DFT results

compound  symmetry  case  functional  result  measured
rutile TaO2  -  -3.6% (110) biaxial strain  TPSS  density of states within about 0.2 eV of the Fermi energy 0.327 states/eV per atom  -
PtCo4Ti  F-43m, cubic  -  MACE-MPA-0 (machine-learned potential)  formation enthalpy -0.3 eV atom⁻¹  -
Ba4SiBr4  C2/m, monoclinic  -  DFT (PBEsol)  calculated density 3.944 g cm⁻³; mean nearest-neighbour distance 3.227 Å; lattice parameter a 15.94 Å; unit cell dimension b 4.752 Å; c lattice constant 11.60 Å; lattice angle β of the conventional cell 120.7 °  -
In2Ir  Fddd, orthorhombic  -2.25% [100] uniaxial strain, lateral dimensions fixed  MACE-MPA-0 (machine-learned potential)  strain energy per atom 5.915 meV per atom; uniaxial stress σ (positive in tension) -4.240 GPa  -
NiRbCsI5  Imm2, orthorhombic  -  HSE06 hybrid DFT  largest local spin magnetic moment μ_spin 1.216 μB  -
Ga6RuBa  P4/mmm, tetragonal  -  SevenNet-0 (machine-learned potential)  formation enthalpy -0.4 eV atom⁻¹  -
C20H17ClN2O4  P1  at 4 GPa  HSE06+D3  calculated smallest direct gap 4.073 eV; reciprocal of the direction-averaged inverse hole effective mass 2.403 m0  -
TlSrB2O6  R-3, rhombohedral  -  r2SCAN-L  density of states within about 0.2 eV of the Fermi energy 0.510 states/eV per atom  -
Hg2CdMgSe4  I-42m, tetragonal  +2% (110) biaxial strain  HSE06 hybrid DFT  calculated energy band gap 0.9 eV  -
V2MnS6  C2/m, monoclinic  -  PBEsol+DMFT  highest long-lived on-site d-electron moment in the paramagnetic (PM) phase 1.234 μB; maximum equal-time d-shell moment 2.152 μB; quasiparticle mass enhancement 2.405  -
Sn2H4O2SSe  Pc  -  r2SCAN+rVV10  reciprocal of the direction-averaged inverse hole effective mass 1.308 m0  -
ordered Mg0.5Cd0.5S  P4/mmm, tetragonal  pressurized to 12 GPa  rMGGAC  calculated smallest direct gap 3.092 eV  -
Mg2SiO4  P-3m1, trigonal  [1-100] axis strained uniaxially by -0.75%  DFT (PBEsol)  average volume per atom 10 Å3/atom  unstrained Mg2SiO4 (Pnma): volume 10.37 Å³/atom (295 K, diffraction)
RuPt2Ni2Ga5  P4mm  at 6 GPa  r2SCAN meta-GGA  ΔV/V -2.930 %  -
Pd7Sb  Fm-3m  -  PET-OMat-S (machine-learned potential)  formation enthalpy -0.2 eV atom⁻¹  -
In4Al3Sb7  R3m  R3m order with 43% unlike pairs  PET-OMat-S (machine-learned potential)  ΔE relative to the R3m ordered structure (29% unlike pairs) -0.353 meV per atom  -
K5CuO2Te  P4/mmm  -  DFT (PBEsol)  K_0 25 GPa  -
Ag4Sr  I4/mmm, tetragonal  +1.6% (100) biaxial strain  DFT (PBEsol)  calculated energy band gap 0.0 eV  -
In4Rh2IrBa  R-3m, rhombohedral  -  r2SCAN meta-GGA  density of states within about 0.2 eV of the Fermi energy 0.513 states/eV per atom  -
Ag3W5  Cmm2, orthorhombic  -  MS0  density of states within about 0.2 eV of the Fermi energy 0.570 states/eV per atom  -
AlRuCo  I4mm, tetragonal  -  BEEF-vdW  average volume per atom 13 Å3/atom  -
NiCu7  Fm-3m, cubic  -  DFT (PBEsol)  calculated density 9.297 g cm⁻³; mean nearest-neighbour distance 2.514 Å; lattice parameter a 7.112 Å; average nearest-neighbor distance at the 12-coordinate Ni site 2.514 Å  -
ZnAuRh2Ba4  P-6m2, hexagonal  -  r2SCAN meta-GGA  lattice parameter a 4.546 Å; c lattice constant 17.11 Å; calculated density 5.517 g cm⁻³; mean nearest-neighbour distance 2.981 Å  -
ordered Sn0.5Ge0.5Se  R-3m, rhombohedral  -  r2SCAN meta-GGA  calculated density 5.888 g cm⁻³; mean nearest-neighbour distance 2.893 Å; lattice parameter a 4.107 Å; c lattice constant 40.46 Å; average nearest-neighbor distance at the 6-coordinate Se site 2.911 Å  -